According to DFT (LDA), ZrRu4Ga3 [P4/mmm] has a density of electronic states g(E) within roughly 0.2 eV on either side of the Fermi level of 0.756 states/eV per atom. According to rVV10, TiMoS3Se [P3m1] has a wavenumber of the lowest-lying optical phonon at the Brillouin zone centre (negative if imaginary) of 26.85 cm^-1. At the PET-OMat-S (machine-learned potential) level, In2AsN [P4/mmm] (under 2 GPa pressure) shows a wavenumber of the lowest-lying optical phonon at the Brillouin zone centre (negative if imaginary) of -184.1 cm^-1. At the AM05 level, Mn3Si [Fm-3m] (-3.6% [001] uniaxial strain, lateral dimensions fixed) shows a magnetic moment per atom of 0.3 Bohr magnetons per atom. At the DFT-r2SCAN level, VPt2 [Cmcm] shows an average volume per atom of 14 A^3/atom. As measured, VPt2 (Immm) has a volume of 14.39 Å³/atom (diffraction). At the DD-RSH-CAM level, LaYTa2O8 [P2] shows a theoretical minimum vertical band gap of 7.089 eV. At the DFT-HSE06 level, CdPbGeO4 [Pmc21] (-0.8% biaxial strain in the (100) plane) (remark: doubtful) shows a theoretical band gap of 0.3 eV. According to PBEsol+DMFT, CoPd5 [Cmmm] has a largest long-lived d-shell local moment in the paramagnetic state of 1.928 μB and a largest instantaneous d-shell magnetic moment of 2.013 μB.